Computed values

monoclinic FeTiO3 (C2/c) / r²SCAN+U / heat of formation: -2.5 eV per atom; vs lab value: FeTiO3 (ilmenite, R-3): formation enthalpy = -1236.6 kJ/mol (298.15 K)
tetragonal HfIn (P4/mmm), without spin polarization / r²SCAN / heat of formation: -0.3 eV per atom
tetragonal CrVWO6 (P42nm), transition: Néel / PBE force theorem, Monte Carlo / Néel temperature T_N from force-theorem exchange parameters: 153 K
Heusler Ba2HgSn / r²SCAN / theoretical density: 6.55 g/cm3 / decomposition energy ΔE_d (compound minus competing phases): -32 meV per atom / crystal binding energy relative to isolated atoms: 2.70 eV per atom
tetragonal Sc4SiSb2 (I4/mcm) / GGA-PBE / theoretical density: 4.67 g/cm3 / crystal binding energy relative to isolated atoms: 4.57 eV per atom / DOS at the Fermi level: 1.19 per eV per atom
monoclinic Li4CuCl5 (P2/c) / r²SCAN / heat of formation: -1.8 eV per atom
trigonal CaMgZnBi2 (P3m1) / HSE / calculated lowest direct bandgap: 0.18 eV
monoclinic PbSnS2 (Cm) / r²SCAN+rVV10 / total magnetic moment per atom: 0.0 μB/atom
orthorhombic NiMnS2 (Pmma) / r²SCAN / maximum magnetic moment on an individual atom: 4.13 Bohr magnetons / J_s: 0.00 T / energy advantage of parallel spin alignment over the best alternative arrangement: -269 meV per magnetic atom
orthorhombic AlTaO4 (Pbcn) / r²SCAN / calculated lowest direct bandgap: 3.96 eV
CsCu2Sc3Te6 (C2/m) / r²SCAN / mean atomic volume: 30 Å³/atom
β-tridymite SiO2 (P63/mmc) / HSE / calculated lowest direct bandgap: 7.16 eV; vs lab value: SiO2 (P42/mnm): optical gap = 8.75 eV (single crystal, 290 K, optical absorption threshold)
orthorhombic Rb2PtTe (Cmcm) / r²SCAN / total magnetic moment per atom: 0.0 μB/atom
rhombohedral Mg2AlNbO6 (R3) / r²SCAN / mean atomic volume: 10 Å³/atom
CrFe2As (Cmcm), double counting: fixed, kelvin: 600 / PBEsol+DMFT at 600 K with a fixed double counting / relative DMFT spectral weight of the magnetic ions at the poorer gap edge (taken as 0 for no gap or a gap set by a wide band): 0.0 %
MgI2O8 (C2/c) / r²SCAN / heat of formation: -0.6 eV per atom